Simulation summary

At the LDA level, Sr2OCl2 (Cmmm) shows a formation enthalpy of -2.74 eV atom⁻¹.
At the PBE+rVV10L level, TaNbN2 (P-6m2) ([1-100]–[0001] shear strain: +1.8%) shows a calculated bandgap energy of 0.00 eV.
At the LDA level, Ti2MnFe (P4/mmm) shows a N(E) within ~0.2 eV of E_F of 0.702 states/eV per atom, an average Fermi velocity of 3.554 10⁵ m/s, a spin polarization near the Fermi level of -28.92 % and a maximum local spin moment of 0.571 μ_B.
According to PBEsol, Ba2TiTaO6 (P4/mmm) (-0.5% biaxial strain parallel to (001)) has a lattice strain Δd/d_0 of the (001) planes of 0.322 %.
According to MACE-MPA-0 (machine-learned potential), In2GaAs3 (I-4m2) has a bulk elastic modulus of 54 GPa.
At the r2SCAN level, InAuS3 (C2/c) (-1.2% biaxial strain parallel to (100)) shows a calculated bandgap energy of 0.67 eV.
According to MACE-MPA-0 (machine-learned potential), RuPt2Ni2Si4 (P3m1) (remark: without LO-TO splitting) has a highest-frequency Γ mode without LO–TO splitting of 377 1/cm.
According to HSE06@PBE, GeSiC2 (P-6m2) has a calculated bandgap energy of 2.10 eV.
According to r2SCAN, a two-dimensional (2D) nanosheet of CdSc2Se4 has an electron affinity (EA) of 4.04 eV.
At the r2SCAN level, LiNiGaCl6 (P-31c) (remark: not the ground state) shows a formation enthalpy of -1.28 eV atom⁻¹.
At the rev-vdW-DF2 level, a two-dimensional (2D) nanosheet of SnGeSe2 shows a calculated E_g^dir of 1.256 eV.
At the PBE level, HfZr3V2N6 (P-3m1) (remark: doubtful) shows a N(E) within ~0.4 eV of E_F of 0.650 states/eV per atom.
At the PBE level, SnS (Pnma) shows a calculated E_g^dir of 0.833 eV. In experiments on it, the smallest direct gap is 1.3 eV (alpha-SnS, orthorhombic Pnma, single crystal, 300 K, spectroscopic ellipsometry).
At the PBE level, Ba3TiO5 (I4/mcm) (under an applied pressure of 16 GPa) shows a relative volume variation of -15.12 %.
According to MACE-MPA-0 (machine-learned potential), CaMn2Ga2 (I4/mmm) has an elastic stiffness coefficient c44 of 47.47 GPa and a Voigt-Reuss-Hill Poisson ratio ν_VRH of 0.306.
At the WC level, Ti2NbRu3 (P4/mmm) shows a N(E) within ~0.2 eV of E_F of 0.547 states/eV per atom.
According to PBEsol, PdAu2InSn (P3m1) has a calculated bandgap energy of 0.00 eV.
At the PBEsol level, BaSiO3 (Amm2) (+2% (001) biaxial strain, out-of-plane dimension fixed) (remark: doubtful) shows an elastic strain energy of 8.221 meV/atom.
At the PBEsol level, Sb2RuFeO6 (C2/m) (under an applied pressure of 20 GPa) (remark: doubtful) shows a maximum local spin moment of 1.796 μ_B.
According to HSE06@PBE, MgCdSn2O6 (Pmn21) has a calculated bandgap energy of 3.12 eV.
At the PBE level, NaGe2 (P-3m1) (with the lattice vectors of SrGe2) shows a N(E) within ~0.2 eV of E_F of 0.484 states/eV per atom and an average Fermi velocity of 4.996 10⁵ m/s.
According to PBEsol, LiAu6Cd (P4/mmm) (+1.5% shear strain between [110] and [001]) has an average nearest-neighbor distance of 2.819 Å, a shortest Li nearest-neighbour distance of 2.802 Å and a maximum distance from Li to its first-shell neighbors of 2.870 Å.
At the PBEsol level, CaZn2As2 (P-3m1) (with the lattice vectors of CaZn2P2) shows an average nearest-neighbor distance of 2.523 Å and an average of the 4 shortest interatomic distances from the As site of 2.462 Å.
According to PBE, a two-dimensional (2D) nanosheet of Hf2Se3S (uniaxial ε = -1.6% along the shortest lattice translation) has an electron affinity (EA) of 5.02 eV.